GaAl3AsSb3 in P3m1
functional: r²SCAN
volume per atom: 27.9 Å³/atom

ZnNbF6 in Fm-3m, -0.5% biaxial strain in the (001) plane
functional: vdW-DF-C09
volume per atom: 15.6 Å³/atom

LaInHgTe<sub>3</sub> in Cmcm
functional: PET-OMat-S (machine-learned potential)
volume per atom: 35.4 Å³/atom

Rb<sub>2</sub>Li<sub>2</sub>ZrS<sub>4</sub> in C2
functional: MACE-MPA-0 (machine-learned potential)
volume per atom: 28.3 Å³/atom

SrTiAs2O8 in #15
functional: r²SCAN
volume per atom: 14.0 Å³/atom

Ti<sub>5</sub>CoZn<sub>4</sub> in P4/mmm
functional: r²SCAN
volume per atom: 14.7 Å³/atom

Ba<sub>3</sub>Tb<sub>2</sub>O<sub>5</sub>Cl<sub>2</sub> in I4/mmm, +1.2% biaxial strain in the (110) plane
functional: SevenNet-l3i5 (machine-learned potential)
volume per atom: 21.5 Å³/atom

CaV2O6 in C2/m, +2.4% biaxial strain in the (001) plane
functional: SevenNet-0 (machine-learned potential)
remark: doubtful: it relaxed to a cell whose proportions differ from the given one's by over 8%
volume per atom: 16.3 Å³/atom

ZrNi<sub>2</sub>P<sub>2</sub> in I4/mmm
functional: LDA
volume per atom: 12.4 Å³/atom

HfPtAu<sub>7</sub> in Imm2
functional: r²SCAN+SOC
volume per atom: 17.4 Å³/atom

Y<sub>5</sub>P<sub>4</sub>Sb in R-3m, -1.5% biaxial strain in the (10-10) plane
functional: PET-OMAD-S (machine-learned potential)
volume per atom: 22.8 Å³/atom

LiYbSn in P-6m2
functional: MACE-MPA-0 (machine-learned potential)
volume per atom: 24.6 Å³/atom

Ta<sub>5</sub>Ag<sub>3</sub> in C2/m, +0.8% biaxial strain in the (010) plane
functional: MACE-MPA-0 (machine-learned potential)
volume per atom: 17.9 Å³/atom

InGa<sub>5</sub>P<sub>2</sub>Sb<sub>4</sub> in P3m1, at 2 GPa
functional: SG4
volume per atom: 25.5 Å³/atom

AlGaNb<sub>2</sub>O<sub>8</sub> in Cm
functional: r²SCAN
volume per atom: 12.1 Å³/atom

CO2 in P42/mnm, at 2 GPa
functional: PET-MAD-S 1.6+D3(BJ) (machine-learned potential)
volume per atom: 12.3 Å³/atom
lab value: CO2 (Pa-3) at ambient pressure: volume 14.82 Å³/atom (150 K, diffraction)